1. Cs2ZnSnTe3Se in Cm: GAM ΔH_f -0.61 eV per atom
2. MnRb2F5 in P4/mmm: PBEsol+DMFT maximum PM-phase persistent d-shell moment 3.913 Bohr magnetons, max. d-shell μ_inst 3.964 Bohr magnetons
3. BaCuZnAl in R3m, neutral Zn-on-Cu antisite, 32-atom cell, from the pure elements: GGA-PBEsol E_form 0.08 eV
4. IrMn2Hf3(101) surface in P4/mmm, 12.0 Å film: LDA computed electronic band gap 0.00 eV
5. ordered Ta0.625Nb0.375W in Cmm2, Hf_{Ta} (site 5 of 5), 20% Hf: HSE12s+SOC DOS within ~0.4 eV of E_F 0.738 states/eV per atom
6. RuPtNi2Al2 in P4mm: HSE (remark: doubtful: it includes the strain energy of another functional's geometry) ΔH_f -0.46 eV per atom
7. MgSb2P2O10 in P1, C_{P} (site 1 of 2), 1 in 6: LDA (remark: doubtful: it includes the strain energy of another functional's geometry) ΔE_sub 4.57 eV
8. Sn2Ge2SSe7 in P1, In substituting for Ge (next to 6 Se), 1 in 4: r²SCAN+D3(BJ) ΔE_sub -0.55 eV
9. ordered Ga0.5Al0.5Te0.5S0.5 in P3m1, Bi_{Te}, 1 in 9: r²SCAN+D3(BJ) a-axis length 3.816 Å, lattice constant c 8.263 Å, ⟨d_NN⟩ (dopant site, 3-fold coordination) 2.696 Å, change in average atomic volume 0.072 %
10. Sr2AgCu3P4 in P-4m2, neutral Cu-on-P antisite (site 1 of 3), 30-atom cell: HSE DOS within ~0.4 eV of E_F 0.250 states/eV per atom
11. Bi2Ir(001) surface in C2/m, 11.7 Å film: vdW-DF-C09 E_vac − E_F 3.88 eV
12. Fr2AsOF5(100) surface in I4mm, 12.7 Å film: SCAN (remark: doubtful: it includes the strain energy of another functional's geometry) E_surf 0.15 J/m^2
13. ordered YPt2In0.5Al0.5 in P-3m1: HSE computed electronic band gap 0.00 eV
14. NiMgP in P6_3/mmc, S_{P}, 1 in 8: MACE-MPA-0 (machine-learned potential) ΔE_sub -0.35 eV
15. Ir5Pt in P4/mmm, (110) surface, 5.8 Å film: r²SCAN mean NN distance 2.651 Å, slab thickness d between the centres of the outermost atoms 3.818 Å, minimum interatomic distance 2.628 Å
16. lithium ozonide (LiO3) in Imm2: r²SCAN average volume per atom 9.3 Å3/atom [experiment: volume = 9.78 Å³/atom (diffraction)]
17. AlTa3(001) surface in Cmcm, 7.0 Å film: EAM (force field) E_surf 1.65 J/m^2
18. TiMg7H16 in Fm-3m, V_{Mg} (q = 0) (site 2 of 2), 24-atom cell, from the pure elements: LAK (remark: doubtful: it includes the strain energy of another functional's geometry) E_form 1.90 eV
19. CoZnMg2F8 in P-1: MACE-MPA-0 (machine-learned potential) aggregate shear-wave velocity V_S 3.439 km s⁻¹, Debye temperature from elastic constants 501.0 K
20. Al3Cu2Pt3 in P4mm, V_{Al} (q = 0) (next to 4 Al, 4 Cu and 4 Pt), 32-atom cell, from the pure elements: r²SCAN E_form 1.58 eV
21. Al5GaAs6 in P2, V_{As} (q = 0) (next to 3 Al and 1 Ga), 24-atom cell: HSE computed maximum gap around the Fermi energy 0.652 eV, computed ε(lowest unoccupied) − ε(highest occupied) 0.000 eV
22. In3AgAu3Pd2 in P-62m, In_{Au} (q = 0), 27-atom cell: GAM DOS within ~0.4 eV of E_F 0.311 states/eV per atom
23. Fr2PoCl4Br2 in I4/mmm, neutral Br vacancy, 36-atom cell: r²SCAN total spin magnetic moment of the cell 0.998 Bohr magnetons, maximum site-projected spin moment 0.328 Bohr magnetons
24. ordered Ag2Te0.5Se2.5(110) surface in I4/m, 6.2 Å film: r²SCAN+SOC DOS within ~0.2 eV of E_F 0.601 states/eV per atom